Simulation summary

With B3LYP, we obtain for 2H-aluminum nitride a bulk modulus of 204 GPa. When it is measured, the bulk modulus is 211 GPa.
Calculations on NaBrO3 (sodium bromate) [P213] with vdW-DF2 yield a bulk modulus of 32 GPa. In experiments on it, the bulk modulus is 29.96 GPa (cubic, single crystal, 298 K, Hill average of single-crystal constants, adiabatic, ultrasonic pulse).
With RPA, we obtain for zinc blende indium phosphide [F-43m] (geometry from r2SCAN plus rVV10 nonlocal correlation) a bulk modulus of 73 GPa. Experiment gives InP (F-43m) a bulk modulus of 71 GPa (cubic).
Calculations on CsCl-type LaAg [Pm-3m] with DFT (PBE) yield a bulk modulus of 51 GPa. In experiments on LaAg (Pm-3m), the bulk modulus is 48.9 GPa (270 K, from measured elastic constants).
With DFT (PBEsol), we obtain for cubic boron arsenide a bulk modulus of 140 GPa. When it is measured, the bulk modulus is 148 GPa (zinc blende).
With rev-vdW-DF2, we obtain for fluorite-type AuIn2 a bulk modulus of 58 GPa.
Calculations on Cr2GaC (chromium gallium carbide) [P63/mmc] with BEEF-vdW yield a bulk modulus of 155 GPa. In the lab, Cr2GaC (P63/mmc) shows a bulk modulus of 188 GPa (MAX phase).
Calculations on AlB2-type CrB2 [P6/mmm] with DFT (PBE) yield a bulk modulus of 258 GPa. Measurements on it find a bulk modulus of 230 GPa (powder, high-pressure X-ray diffraction).
With DFT (r2SCAN), we obtain for magnesite (magnesium carbonate) a bulk modulus of 117 GPa. Experiment gives it a bulk modulus of 107 GPa (calcite structure, powder, 300 K, high-pressure energy-dispersive XRD).
Calculations on hexagonal nickel(II) sulfide with BLYP yield a bulk modulus of 92 GPa. As measured, it has a bulk modulus of 156 GPa (NiAs type, diamond-anvil powder XRD).
Calculations on rhombohedral antimony [R-3m] with OFR2 yield a bulk modulus of 51 GPa. Measurements on it find a bulk modulus of 40.43 GPa (298 K, isothermal).
Calculations on rock-salt SrSe [Fm-3m] with vdW-DF2 yield a bulk modulus of 40 GPa. When it is measured, the bulk modulus is 45 GPa.
Calculations on cubic perovskite barium titanate with MS2 yield a bulk modulus of 179 GPa. When it is measured, the bulk modulus is 200 GPa (cubic perovskite).
Calculations on YAB (YAl3(BO3)4) [R32] with optB86b-vdW, Reuss's bound, as under hydrostatic pressure yield a bulk modulus of 185 GPa.
With HSEsol, we obtain for antifluorite magnesium germanide [Fm-3m] a bulk modulus of 56 GPa. Experimentally, Mg2Ge (Fm-3m) has a bulk modulus of 54.6 GPa (Voigt average from measured stiffnesses).
With r²SCANh, we obtain for Rb2CuCl4 [Cmce] a bulk modulus of 18 GPa.
Calculations on CrGe2LiO6 [P21/c] with r²SCAN+U yield a bulk modulus of 110 GPa.
Calculations on fluorite-type SrCl2 [Fm-3m] with DFT (LDA) yield a bulk modulus of 44 GPa. Experiment gives it a bulk modulus of 34.3 GPa.
Calculations on perovskite strontium germanate with MS2 yield a bulk modulus of 182 GPa. When SrGeO3 (Pm-3m) is measured, the bulk modulus is 194 GPa (powder X-ray diffraction in a diamond anvil cell).
Calculations on InVO4 [Cmcm] with r²SCAN+D3 yield a bulk modulus of 88 GPa. When InVO4 (Cmcm) is measured, the bulk modulus is 69 GPa (powder, synchrotron X-ray diffraction in a diamond-anvil cell).
With r²SCAN+D3, we obtain for B2 MgY a bulk modulus of 45 GPa. Measurements on it find a bulk modulus of 42 GPa (Voigt average from measured stiffnesses).
With PET-OMat, Reuss's bound at 300 K, on a structure that the potential relaxed and DFT didn't, we obtain for CeB6 (cerium hexaboride) [Pm-3m] a bulk modulus of 161 GPa. Experimentally, it has a bulk modulus of 191 GPa (from measured elastic constants).
Calculations on C14 Cr2Ti with DFT (LDA) yield a bulk modulus of 228 GPa. In experiments on it, the bulk modulus is 159 GPa (C14).
Calculations on Ti2GeC MAX phase [P63/mmc] with revPBE+D3 yield a bulk modulus of 177 GPa. As measured, it has a bulk modulus of 211 GPa (298 K, compression).
With optB88-vdW, we obtain for alpha-AlBO4Pb a bulk modulus of 85 GPa.
Calculations on filled skutterudite CeFe4P12 [Im-3] with PBE+D3 yield a bulk modulus of 175 GPa. When CeFe4P12 (Im-3) is measured, the bulk modulus is 162 GPa (filled skutterudite, high-pressure X-ray diffraction).
Calculations on orthorhombic ZnSb [Pbca] with DFT (r2SCAN) yield a bulk modulus of 56 GPa. Experiment gives it a bulk modulus of 54.8 GPa (roughly, at 300 K, from ultrasonic elastic constants).
With r²SCAN+U, Reuss's bound at 300 K, we obtain for GdFeO3 [Pnma] a bulk modulus of 183 GPa. When it is measured, the bulk modulus is 182 GPa (GdFeO3-type perovskite, isothermal, from high-pressure compression).
With PET-MAD, Reuss's bound at 300 K, on a structure that the potential relaxed and DFT didn't, we obtain for YAG (YAG) a bulk modulus of 172 GPa. When it is measured, the bulk modulus is 185 GPa (garnet, single crystal).
With r²SCAN+D3, we obtain for rock-salt ZrN [Fm-3m] a bulk modulus of 271 GPa. In the lab, ZrN (Fm-3m) shows a bulk modulus of 249 GPa (cubic rocksalt).
With r²SCAN, Reuss's bound at 300 K, we obtain for TbN [Fm-3m] a bulk modulus of 166 GPa. When it is measured, the bulk modulus is 176 GPa (high-pressure X-ray powder diffraction to 43 GPa).
With r²SCAN+rVV10, we obtain for chalcopyrite AgGaSe2 [I-42d] a bulk modulus of 60 GPa. In the lab, it shows a bulk modulus of 59.8 GPa (chalcopyrite).